DFT results

According to PBE, HfSrO3 (Pm-3m) (at the lattice parameters of SrMoO3) has a mean distance to the nearest neighbour of 2.163 Å and a mean distance from the Hf site to its 6 nearest neighbours of 1.998 Å.
According to PBE, ZnHgSeTe (R3m) (under biaxial strain of +2.4% in the (0001) plane, other dimensions fixed) has a mean distance to the nearest neighbour of 2.619 Å, a shortest distance from Se to its first shell of neighbours of 2.487 Å and a longest distance from Se to its first shell of neighbours of 2.763 Å.
According to PBEsol, ZnO (F-43m) (+5.4% shear strain between [001] and [110]) has a mean distance to the nearest neighbour of 1.970 Å, a shortest distance from Zn to its first shell of neighbours of 1.970 Å and a longest distance from Zn to its first shell of neighbours of 1.974 Å.
According to PBE+D3(BJ), ordered WS1.25Te0.75 (P3m1) (under uniaxial strain of +2% in the [1-100] direction, other dimensions fixed) has a mean distance to the nearest neighbour of 2.522 Å, a shortest distance from S to its first shell of neighbours of 2.420 Å and a longest distance from S to its first shell of neighbours of 2.454 Å.
At the PBE level, CrWGe2Si2 (Amm2) (under biaxial strain of +2% in the (100) plane, other dimensions fixed) shows a mean distance to the nearest neighbour of 2.609 Å, a shortest distance from W to its first shell of neighbours of 2.608 Å and a longest distance from W to its first shell of neighbours of 2.811 Å.
As measured, InNi3N (Pm-3m) has a = 3.845 Å (powder diffraction). At the PBEsol level, antiperovskite InNi3N shows a mean distance to the nearest neighbour of 2.068 Å, a lattice constant a of 3.819 Å and a mean distance from the Ni site to its 2 nearest neighbours of 1.910 Å.
According to PBEsol, an isolated sheet of ReMoSe4 (biaxially strained in plane by +1.5%) has a mean distance to the nearest neighbour of 2.507 Å, a height between the outermost atoms of 3.530 Å, a shortest distance from Se to its first shell of neighbours of 2.487 Å and a longest distance from Se to its first shell of neighbours of 2.589 Å.
At the r²SCAN level, ZrHfGe2O8 (C2/m) (at the lattice parameters of HfZrTi2O8) shows a mean distance to the nearest neighbour of 1.938 Å and a mean distance from the Ge site to its 7 nearest neighbours of 2.056 Å.
According to PBEsol, ordered Ge0.75Si0.25 (P-4m2) (under biaxial strain of -3% in the (100) plane, other dimensions fixed) has a mean distance to the nearest neighbour of 2.371 Å, a shortest distance from Si to its first shell of neighbours of 2.357 Å and a longest distance from Si to its first shell of neighbours of 2.377 Å.
According to r²SCAN, VN (P63/mmc) (-3% biaxial strain in the (0001) plane, other dimensions held) has a mean distance to the nearest neighbour of 2.026 Å, a shortest distance from V to its first shell of neighbours of 2.026 Å and a longest distance from V to its first shell of neighbours of 2.026 Å.
At the PBE level, an isolated sheet of ordered TaTe1.5Se0.5 shows a mean distance to the nearest neighbour of 2.703 Å, a height between the outermost atoms of 3.719 Å, a lattice constant a of 3.649 Å, a lattice constant b of 6.292 Å and a mean distance from the Ta site to its 6 nearest neighbours of 2.758 Å.
According to PBEsol, ordered Ta0.25Nb0.75P (C2) (under uniaxial strain of -1.5% in the [100] direction, other dimensions fixed) has a mean distance to the nearest neighbour of 2.492 Å, a shortest distance from Ta to its first shell of neighbours of 2.491 Å and a longest distance from Ta to its first shell of neighbours of 2.524 Å.